First-principles data

monoclinic Al2InSb3 (No. 9), Zn substitutional on In (ZnIn), 1 out of 6
functional: r²SCAN
lattice constant a: 7.664 Å
lattice constant b: 13.32 Å
lattice constant c: 7.670 Å
mean distance from the doped site to its 4 nearest neighbours: 2.656 Å
change in volume per atom: -1.269 %

cubic Cu3Cr4LaO12 (No. 204), N substitutional on O (NO), 1 out of 24
functional: r²SCAN
remark: doubtful
lattice constant a: 7.306 Å
mean distance from the doped site to its 3 nearest neighbours: 1.892 Å
change in volume per atom: 0.010 %

Nb2MnPd (P4/mmm), Cu substituting for Pd, 1 in 8
functional: r²SCAN
lattice constant a: 2.908 Å
lattice constant c: 7.224 Å
mean distance from the doped site to its 12 nearest neighbours: 2.880 Å
change in volume per atom: -0.365 %

tetragonal Ta2Se (No. 129), W substitutional on Ta (WTa) (14-fold site), 1 out of 16
functional: r2SCAN+D3(BJ)
lattice constant a: 3.362 Å
lattice constant c: 9.907 Å
mean distance from the doped site to its 14 nearest neighbours: 3.002 Å
change in volume per atom: -0.394 %

orthorhombic CrB
functional: PBEsol
lattice constant a: 2.893 Å
lattice constant b: 7.773 Å
lattice constant c: 2.894 Å
density: 6.410 g/cm³
mean distance to the nearest neighbour: 1.953 Å
shortest distance between two atoms: 1.767 Å
experiment: a = 2.967, b = 7.868, c = 2.931 Å (Guinier-Hägg X-ray diffraction, on the paper's own axes), density = 6.05 g/cm³ (orthorhombic (ξ), pycnometry)

tetragonal CuAu3 (No. 139)
functional: r²SCAN
lattice constant a: 4.004 Å
lattice constant c: 16.11 Å
density: 16.83 g/cm³
mean distance to the nearest neighbour: 2.827 Å
shortest distance between two atoms: 2.823 Å

CaTiSb2 (R3m), Sc substituting for Ca, 1 in 7
functional: r²SCAN
lattice constant a: 4.100 Å
lattice constant c: 21.65 Å
mean distance from the doped site to its 6 nearest neighbours: 3.058 Å
change in volume per atom: -1.782 %

tetragonal Nb7BaO9 (No. 123), C substitutional on O (CO) (site 1 of 4), 1 out of 18
functional: r²SCAN
lattice constant a: 4.205 Å
lattice constant c: 12.57 Å
mean distance from the doped site to its 2 nearest neighbours: 1.996 Å
change in volume per atom: 1.175 %

AgAlS2 (P3m1), Nb substituting for Ag, 1 in 9
functional: r²SCAN
lattice constant a: 3.514 Å
lattice constant c: 6.910 Å
mean distance from the doped site to its 4 nearest neighbours: 2.593 Å
change in volume per atom: 0.655 %

tetragonal SnAg2BeS4 (No. 82), Ge substitutional on Sn (GeSn), 1 out of 4
functional: r²SCAN
lattice constant a: 5.717 Å
lattice constant c: 10.20 Å
mean distance from the doped site to its 4 nearest neighbours: 2.246 Å
change in volume per atom: -1.765 %

monoclinic Al5Ni2Co2Ru (No. 8), Rh substitutional on Co (RhCo) (14-fold site), 1 out of 6
functional: PBEsol
lattice constant a: 7.070 Å
lattice constant b: 4.080 Å
lattice constant c: 8.659 Å
mean distance from the doped site to its 14 nearest neighbours: 2.691 Å
change in volume per atom: 1.101 %

tetragonal Al2CuLiSe4 (No. 82)
functional: r²SCAN
lattice constant a: 5.695 Å
lattice constant c: 10.98 Å